Task: estimate the RS-DDH result for HfZr2TiO8 (hafnium zirconium titanium oxide) (P-42m, #111) (ε_biax = -1% in the (100) plane).
Answer: calculated energy gap 5.40 eV

Q: What does DFT (PBEsol) give for SnGeSi4 (Imm2, #44) (remark: doubtful: the gap is so narrow that the bands may be inverted)?
A: The electron effective mass m* is 0.28 m_0.

Task: estimate the HSE06 hybrid DFT result for V4C3 (vanadium carbide) (C2/m, #12).
Answer: density of states N(E) averaged over approximately EF ± 0.2 eV 0.419 states/eV per atom

Task: estimate the HSE06 hybrid DFT result for Zr4CO3 (Pm-3m, #221).
Answer: calculated energy gap 0.00 eV

Task: estimate the HSE06 hybrid DFT result for AgSnGaF6 (silver tin gallium fluoride) (P3, #143).
Answer: calculated energy gap 5.07 eV

Task: estimate the HSE06 hybrid DFT result for Sc6As2PSe3 (C2/m, #12).
Answer: polycrystalline longitudinal sound velocity 6.133 km/s, polycrystalline shear wave velocity 3.641 km/s and Debye temperature from elastic constants 443.1 K

Q: What does DFT (PBEsol) give for CsMg4Bi3 (P4/mmm)?
A: The mean atomic volume is 32.8 Å³/atom.

Task: estimate the r2SCAN meta-GGA result for SrPdSb (strontium palladium antimonide) (P-6m2, #187) (+3% strain applied along the [1-100] axis).
Answer: lattice parameter a 4.648 Å, cell length c 4.495 Å, ρ 6.387 g/cm3, average nearest-neighbor distance 2.905 Å, shortest center-to-vertex distance in the Sb coordination polyhedron 2.645 Å and d_max from Sb to its first coordination shell 2.669 Å

Task: estimate the DFT (PBEsol) result for RbY2TlS4 (rubidium yttrium thallium sulfide) (P-6m2, #187).
Answer: direction-averaged hole mass mh (harmonic mean) 0.855 m_0, Hill shear modulus 27.70 GPa, Hill-averaged Young's modulus 69.85 GPa, elastic stiffness coefficient c11 86.46 GPa and elastic stiffness coefficient c12 30.15 GPa

Q: What does PET-OMAD-S (machine-learned potential) give for SrZn3S4 (strontium zinc sulfide) (P4/mmm, #123)?
A: The lowest optical-branch frequency at the BZ center (negative for an imaginary mode) is -157.0 1/cm.

Experiment gives MgTiO3 (R-3) a bulk modulus of 161 GPa (single crystal, high-pressure single-crystal X-ray diffraction).
Task: estimate the AFQMC result for MgTiO3 (Pm-3m).
Answer: bulk elastic modulus 208 GPa

Q: What does DD-r2SCANH give for Ba2SrCaSe4 (barium strontium calcium selenide) (P2/m, #10)?
A: The calculated energy gap is 3.49 eV.

Q: What does PET-OMat-S (machine-learned potential) give for double perovskite Ba2LuSbO6?
A: The mean atomic volume is 15.0 Å³/atom.

Q: What does MACE-MPA-0 (machine-learned potential) give for A15 Mo3Sn?
A: The heat of formation is 0.04 eV atom⁻¹.

Task: estimate the r2SCAN meta-GGA result for ordered RbBr0.75I0.25 (Cmmm, #65).
Answer: static relative permittivity 5.0

Q: What does DFT (PBEsol) give for Pb2CaMoO6 (lead calcium molybdenum oxide) (C2/m, #12)?
A: The bulk elastic modulus is 107 GPa.